DFT results

PBEsol run on HT-LiCoO2 finished: crystal density = 5.149 g/cm3, nearest-neighbor distance averaged over all atoms = 1.951 angstrom, lattice parameter along the a axis = 2.815 angstrom, lattice constant c = 13.80 angstrom, average of the 6 shortest interatomic distances from the Co site = 1.908 angstrom; vs expt.: density = 5.05 g/cm³ (layered rhombohedral), a = 2.805, c = 14.06 Å (hexagonal layered)
r2SCAN run on Ca2SiAl (No. 63) finished: electron-phonon resistivity at 300 K = 38.0 μΩ·cm
SevenNet-0 (machine-learned potential) run on LiAg3Ge2O6 (No. 4) finished: Hill shear modulus = 18.17 GPa, Young's modulus E in the Hill approximation = 49.96 GPa, highest Γ-point phonon frequency of the simulation cell = 738.1 cm⁻¹, Hill-averaged Poisson ratio = 0.374, longitudinal sound velocity vl (polycrystalline) = 4.022 km s⁻¹, vt (polycrystal) = 1.802 km s⁻¹
PBEsol run on Sc2ZnO4 (R3m) (remark: without LO-TO splitting) finished: maximum zone-center phonon frequency (no LO-TO splitting) = 658 cm⁻¹
PET-MAD-S 1.6 (machine-learned potential) run on TaIrSi (No. 216) finished: volume per atom = 17.4 A^3/atom; vs expt.: TaIrSi (Pnma): volume = 14.64 Å³/atom (diffraction)
PET-OMAD-S (machine-learned potential) run on InAl4P3Sb2 (No. 160) finished: Hill shear modulus = 28.96 GPa, Young's modulus E in the Hill approximation = 75.46 GPa, c11 = 105.5 GPa, c12 = 44.37 GPa, c13 = 38.30 GPa, c33 = 121.9 GPa
DD-r2SCANH run on RbScTeSe (No. 1) finished: computed energy gap = 2.33 eV
LDA run on Sr3SnO4 (Amm2) finished: formation energy per atom = -2.90 eV atom⁻¹
PBEsol run on NaLiO2 (P-6m2) finished: electron band mass = 0.66 m0
r2SCAN run on Sr3SeO6 (R-3) finished: lowest optical-branch frequency at the BZ center (negative for an imaginary mode) = 86.88 cm⁻¹
PBEsol run on ZnGa2Te4 (P-42m) finished: lowest optical-branch frequency at the BZ center (negative for an imaginary mode) = 52.19 cm⁻¹
PBEsol run on HfSnS2Se2 (No. 44) finished: Hill shear modulus = 20.79 GPa, Young's modulus E in the Hill approximation = 52.26 GPa, Hill-averaged Poisson ratio = 0.257, longitudinal sound velocity vl (polycrystalline) = 3.284 km s⁻¹, vt (polycrystal) = 1.879 km s⁻¹, θD from the mean sound velocity = 214.3 K
r2SCAN run on Be4IrIn (F-43m) finished: volume per atom = 10.7 A^3/atom
PET-OMat-S (machine-learned potential) run on Ru2AgCu3 (Amm2) finished: lowest optical-branch frequency at the BZ center (negative for an imaginary mode) = 53.15 cm⁻¹
rVV10 run on WMo3S6Te2 (No. 156) finished: volume per atom = 20.4 A^3/atom
PBEsol run on Cs2KAu3Br6 (C2/m) finished: computed energy gap = 3.22 eV